DFT results

CuTiO$_3$ in P-1
functional: r²SCAN+U
mean atomic volume: 10.5 Å³/atom

Al$_6$C$_3$N$_2$ in R-3m
functional: DFT-r2SCAN
mean atomic volume: 11.2 Å³/atom
observed: volume 11.08 Å³/atom (diffraction)

Ti$_5$In$_2$C$_3$ in R-3m
functional: DFT-r2SCAN
mean atomic volume: 14.0 Å³/atom

BaLa$_2$PtO$_5$ in P4/mbm
functional: DFT-r2SCAN
mean atomic volume: 15.8 Å³/atom
observed: volume 15.73 Å³/atom (diffraction)

rhombohedral BiAlO$_3$ in R3c
functional: DFT-r2SCAN
mean atomic volume: 11.1 Å³/atom

AgV$_3$O$_8$ in P2$_1$/m
functional: DFT-r2SCAN
mean atomic volume: 12.4 Å³/atom

K$_3$AuGe$_4$ in Pmmn
functional: DFT-r2SCAN
mean atomic volume: 30.4 Å³/atom
observed: volume 30.13 Å³/atom (diffraction)

ZnInGaO$_4$ in P2$_1$/m
functional: DFT-HSE06
mean atomic volume: 11.7 Å³/atom

Ba$_5$Nb$_2$O$_{10}$ in Cmc2$_1$
functional: r²SCANh
mean atomic volume: 17.1 Å³/atom

Ti2VMo2 in I4mm
functional: DFT-r2SCAN
mean atomic volume: 15.5 Å³/atom

MgCoGe$_2$O$_6$ in C2/c
functional: r²SCAN+U
mean atomic volume: 11.0 Å³/atom

V$_2$SnC MAX phase in P6$_3$/mmc
functional: DFT-r2SCAN
mean atomic volume: 13.6 Å³/atom

Ni$_5$GaAl$_2$ in Cmmm
functional: DFT-r2SCAN
mean atomic volume: 11.4 Å³/atom

Sc3Te2Se2 in C2/m
functional: DFT-r2SCAN
mean atomic volume: 25.5 Å³/atom

thoreaulite (SnTa$_2$O$_6$)
functional: r²SCAN+rVV10
mean atomic volume: 12.8 Å³/atom
observed: SnTa2O6 (Cc): volume 12.85 Å³/atom (diffraction)

InAsO$_3$ in Pnma
functional: HSEsol
mean atomic volume: 12.1 Å³/atom